Compound; Space group; Theory; Remark; Volume [Å3/atom]; observed
Hf3ZrO8; P-42m; DFT-r2SCAN; -; 11; -
HfN3Ti2; C2/c, no. 15; PET-OMat-S (machine-learned potential); -; 10; -
PtPdNi2Ge4; Pm; DFT-PBEsol; -; 15; -
ThS; Fm-3m; SevenNet-0 (machine-learned potential); -; 23; volume = 22.93 Å³/atom (diffraction)
Pb3S3Se2Sn2; C2/m, no. 12; DFT-PBEsol; -; 26; -
C1b MnNiSb; -; DFT-PBE; -; 17; volume = 17.35 Å³/atom (diffraction)
Li2NbO6Ta; R3, no. 146; DFT-PBEsol; -; 10; -
Al2SeTe; R3m, no. 160; PBE+D3(BJ); -; 27; -
PbSn; Cm, no. 8; PET-OMat-S (machine-learned potential); -; 40; -
LaNbO4Pb2S2; Pmm2, no. 25; MACE-MPA-0 (machine-learned potential); -; 22; -
tetragonal perovskite O3SnSr; -; SevenNet-0+D3(BJ) (machine-learned potential); -; 13; O3SnSr (Pnma): volume = 13.07 Å³/atom (diffraction)
CoCuSi2; Pmn21, no. 31; PET-OMat-S (machine-learned potential); doubtful: it relaxed to a cell whose proportions differ from the given one's by over 8%; 13; -
Cs2PbCdBr6; P4/mmm; SevenNet-0 (machine-learned potential); -; 40; -
Ba4SiGe3O12; P1; DFT-PBEsol; -; 17; -
AgAu3; C2/m, no. 12; MACE-MPA-0 (machine-learned potential); -; 18; -
Co2Si2TiV; Pmn21, no. 31; PET-MAD-S 1.6 (machine-learned potential); -; 12; -